Calculated properties

Within r2SCAN+rVV10, PbVO₃Cl in C2/m is found to have a ΔHf of -2.08 eV per atom. CsSiN₂H in Cmcm was studied in r2SCAN+rVV10, where its ΔHf equals -0.80 eV per atom. Within PBE, the Cu Σ5(210) grain boundary co-doped with B and Nb is found to have a work of separation per unit area of 2.98 J/m^2, a GB embrittlement potency of -0.589 eV per solute, a segregation energy of the most weakly bound solute of -2.06 eV and a GB excess volume of 0.951 Å. Measurements on BiCdSe2Br (Pnma) find a volume of 27.14 Å³/atom (293 K, diffraction). Within HSE06+D3, BiCdSe₂Br in Pnma is found to have a mean atomic volume of 26.0 Å³/atom. Measurements on ThN (Fm-3m) find a volume of 17.01 Å³/atom (diffraction). NaCl-type ThN was studied in r2SCAN, where its mean atomic volume equals 17.3 Å³/atom. Within r2SCAN, Ca₂CuGaC₆ in P6̄m2 is found to have a mean atomic volume of 13.7 Å³/atom. ZnTe grown at 1000 °C with anion share 0.4, incorporating 5% CdTe and 10^19.3 phosphorus atoms per cm³ was studied in HSE (33% exact exchange) defect energies in mass action (remark: in holes, at the solubility limit), where its log₁₀(doping limit/cm⁻³) equals 19.38. An In_Sn center in TlSnBr₃ in Cmcm was studied in r2SCAN+rVV10, against HSE06's band edges, where its donor level below the CBM equals 1.12 eV, its acceptor transition level relative to the valence band maximum equals 1.12 eV and its distance of the deepest charge transition level from the closer band edge equals 1.12 eV. Within r2SCAN, Gd₃Y₂Pt₂Ge in I4̄2m is found to have a largest atomic magnetic moment of 7.17 μB, a spontaneous magnetization of 0.00 T, a magnitude of the spin polarization at the Fermi level of 0.0 % and a ferromagnetic stabilization energy relative to the lowest competing magnetic order of -4 meV per magnetic atom. KTl₂InCl₄ in Imm2 was studied in r2SCAN+rVV10, where its ΔHf equals -1.41 eV per atom. KRhGe in Pnma was studied in r2SCAN, where its net magnetic moment μ equals 0.00 μB per atom. Within r2SCAN, CaCeBi2O6 in P2/m is found to have a net magnetic moment μ of 0.00 μB per atom. Within r2SCAN+rVV10, ordered CaTe₀.₅Se₀.₅ in P4/mmm is found to have a net magnetic moment μ of 0.00 μB per atom. Li₃B₈N₉ in Cm was studied in r2SCAN+rVV10, where its calculated minimum direct energy gap equals 0.33 eV. The (101) surface of HoRuSi in Pnma was studied in PET-MAD (on structures that it relaxed, not DFT), where its MLIP activation barrier Ea for N₂ dissociation from the gas phase at MLIP-optimized geometries equals 0.00 eV and its MLIP activation barrier Ea for dissociation of adsorbed N₂ at MLIP-optimized geometries equals 1.25 eV. Within r2SCAN+rVV10, MgAuSb in P4/nmm is found to have a ρ of 8.53 g/cm3, an energy relative to competing phases of 184 meV atom⁻¹, a cohesive energy Ec of 3.08 eV per atom and a density of states at the Fermi level of 0.11 per eV per atom. Within r2SCAN, BaSr₂SiO₅ in I4/mcm is found to have a ρ of 5.22 g/cm3, an energy relative to competing phases of 5 meV atom⁻¹ and a cohesive energy Ec of 5.94 eV per atom. WOs₃B₄ in P6̄m2 was studied in r2SCAN, where its ΔHf equals -0.24 eV per atom. Within learned potential, on a structure that it relaxed and DFT didn't, MgFe₂Ge₂(001) in I4/mmm is found to have an O adsorption energy from a machine-learned potential (structure relaxed with the same potential) of -0.05 eV. The (100) surface of Ca4Cu3Si3 in P21/m was studied in r2SCAN, where its surface energy σ equals 0.48 J/m^2. Experimentally, ZrPtGe (Pnma) has a volume of 16.91 Å³/atom (295 K, diffraction). Within PBEsol, ZrPtGe in Pnma (compare: structure) is found to have a V_PBEsol of 16.79 Å³/atom and an E_f (PBEsol) of -1.063 eV per atom. Mg₃Au(101̄3) in P6₃/mmc was studied in r2SCAN, where its work function φ equals 3.85 eV. Within a learned potential, on slabs that it relaxed and DFT didn't, La₅I in P3̄m1 (face: (0 0 1)) is found to have a mean surface energy γ of the equilibrium morphology (slabs relaxed by ML force field, not by DFT) of 0.70 J/m^2, a surface area share of the dominant form in the equilibrium morphology (slabs relaxed by ML potential, not DFT) of 33 %, a Wulff shape flatness (MLIP-relaxed slabs, no DFT relaxation) of 1.5, an equilibrium morphology elongation (slabs optimised with an ML potential, not with DFT) of 1, a sphericity of the equilibrium crystal shape from slabs relaxed with a machine-learning potential rather than DFT of 0.90 and an A({001})/A_total in the Wulff construction (slabs relaxed by MLIP only, not DFT) of 33 %. Mg–P in Al4Ga31In1N36 was studied in HSE06 level and multiphonon plus radiative capture, with detailed balance, where its temperature position of the DLTS peak equals 575 K.